DFT results

Compound  Symmetry  System  experimental value  Method  Remark  Result
C2Si3O10  C2, No. 5  -  -  HSE06@PBE  -  theoretical minimum vertical band gap 8.061 eV
CuAl3  Cmmm, No. 65  -  -  DFT (PBE)  -  unit-cell parameter a 5.491 Å; unit-cell parameter b 7.842 Å; unit-cell parameter c 2.803 Å; ρ_calc 3.975 g cm⁻³; mean distance to the closest neighbouring atom 2.746 Å
Sn3GeS8  -  sheet  -  HSE06 hybrid DFT  -  electron affinity χ 5.13 eV
CaF2  Fm-3m  +0.5% biaxial strain in the (111) plane  unstrained CaF2 (Fm-3m): volume = 13.58 Å³/atom (diffraction)  DFT (PBE)  -  volume per atom 14.2 Å3/atom
MoW3Te8  Pm, No. 6  -2.4% uniaxial strain along [100]  -  PBE+D3(BJ)  doubtful: the cells may differ in a second way, such as a distortion that only some of them made, so their differences needn't come from the stated change  density of electronic states g(E) within roughly 0.4 eV on either side of the Fermi level 0.283 states/eV per atom; total energy per atom referenced to zero strain 5.153 meV atom⁻¹; uniaxial tensile stress (negative in compression) -3.146 GPa
antimony telluride (Sb2Te3)  Pnma, No. 62  -2.4% uniaxial strain along [001]  unstrained Sb2Te3 (R-3m): volume = 31.97 Å³/atom (302 K, diffraction)  PBE+D3(BJ)  -  volume per atom 31.5 Å3/atom
Li4OI2  -  sheet, +0.75% biaxial strain in its plane  -  DFT (PBEsol)  -  total energy per atom referenced to zero strain 0.316 meV atom⁻¹; mean in-plane 2D stress (positive = tensile) 0.442 N/m
Mg2ZrTiO6  P4/mmm, No. 123  -  -  DFT (PBEsol)  -  volume per atom 12.3 Å3/atom
Sr2OsGeO6  Fm-3m  -  -  MACE-MPA-0 (machine-learned potential)  -  volume per atom 12.2 Å3/atom
Mg6BSi2  P-62m, No. 189  -  -  SevenNet-l3i5 (machine-learned potential)  -  elastic stiffness c44 27.20 GPa; νH 0.311; isotropic aggregate VP 6.640 km/s; polycrystalline transverse sound velocity 3.476 km/s; elastic Debye temperature θD 441.9 K
Ag2InGaSe4  I-4, No. 82  -  -  PET-MAD-S 1.6+D3(BJ) (machine-learned potential)  -  elastic stiffness c44 16.22 GPa; νH 0.385; isotropic aggregate VP 3.512 km/s; polycrystalline transverse sound velocity 1.518 km/s; elastic Debye temperature θD 172.5 K
Fe2PtNi5  Pmm2, No. 25  +2% uniaxial strain along [001]  -  PET-OMat-S (machine-learned potential)  -  volume per atom 11.8 Å3/atom
TiCoGa5  P4/mmm  -  -  PET-OMAD-S (machine-learned potential)  -  volume per atom 14.8 Å3/atom
arsenic triselenide (As2Se3)  C2/m, No. 12  +1% biaxial strain in the (100) plane  -  PET-OMat-S+D3(BJ) (machine-learned potential)  without LO-TO splitting  top zone-centre optical mode 243 1/cm
Ni5Cu3Al4  P3m1  at 5 GPa  -  MACE-MPA-0 (machine-learned potential)  -  volume per atom 11.6 Å3/atom
Hf2ZrTiN4  Cm, No. 8  +1.6% biaxial strain in the (001) plane  -  DFT (PBEsol)  -  theoretical band gap 0.00 eV
InBAs2  P-4m2, No. 115  -  -  PBE+D3(BJ)  -  elastic stiffness c44 51.69 GPa; νH 0.269; empirical Vickers hardness estimate 6.292 GPa; isotropic aggregate VP 4.847 km/s; polycrystalline transverse sound velocity 2.726 km/s; elastic Debye temperature θD 330.5 K
aluminum tantalate (AlTaO4)  C2/m, No. 12  -2.25% uniaxial strain along [010], other dimensions held  -  r2SCAN meta-GGA  -  theoretical band gap 4.69 eV
YAlN2  C2/m, No. 12  -  -  rev-vdW-DF2  -  harmonic mean of the directional hole effective masses 1.062 mₑ
TiPtSi2  Pmmm, No. 47  -  -  PET-OMAD-S (machine-learned potential)  doubtful: it relaxed to a cell whose proportions differ from the given one's by over 8%  E_f -0.69 eV atom⁻¹
GaAl5Sb6  Cm, No. 8  -  -  r2SCAN meta-GGA  -  electron effective mass 0.14 mₑ
Sn3Si5  P-43m, No. 215  -  -  MACE-MPA-0 (machine-learned potential)  -  volume per atom 25.7 Å3/atom
Sr2HfSnO6  P4/mmm, No. 123  at 5 GPa  -  DFT (PBEsol)  -  volume per atom 13.2 Å3/atom
Pb4GeSn3  P2  -  -  DFT (PBEsol)  -  density of electronic states g(E) within roughly 0.2 eV on either side of the Fermi level 0.174 states/eV per atom
K2Hg3Te4  P-43m, No. 215  at 1 GPa  -  HSE06@PBE  -  theoretical minimum vertical band gap 0.683 eV
In7PAs3Sb3  Imm2, No. 44  -1% biaxial strain in the (001) plane  -  PET-OMAD-S (machine-learned potential)  -  total energy per atom referenced to zero strain 1.169 meV atom⁻¹; avg. in-plane stress (+ = tension) -0.620 GPa
BaPbSn2O6  P4/mmm  +1.6% biaxial strain in the (001) plane, other dimensions held  -  DFT (PBE)  -  avg. in-plane stress (+ = tension) 4.845 GPa
CuIn  Pm-3m, No. 221  -  -  DFT (PBE)  doubtful  Fermi velocity averaged over the Fermi surface 11.73 10⁵ m/s
SnGeSe2  Pmc21, No. 26  +1.5% biaxial strain in the (001) plane  -  GW (G0W0@PBEsol)  -  theoretical band gap 0.97 eV
SrAgNiAs2  I-4m2, No. 119  +1% biaxial strain in the (001) plane  -  DFT (PBE)  -  density of electronic states g(E) within roughly 0.2 eV on either side of the Fermi level 0.358 states/eV per atom
IrPt2NiSi4  Pm, No. 6  -3% biaxial strain in the (001) plane  -  DFT (PBEsol)  -  density of electronic states g(E) within roughly 0.2 eV on either side of the Fermi level 0.254 states/eV per atom; total energy per atom referenced to zero strain 28.61 meV atom⁻¹; avg. in-plane stress (+ = tension) -11.25 GPa
ZnTeO4  F-43m, No. 216  -  -  DFT (PBEsol)  -  unit-cell parameter a 8.576 Å; ρ_calc 2.706 g cm⁻³; mean distance to the closest neighbouring atom 1.829 Å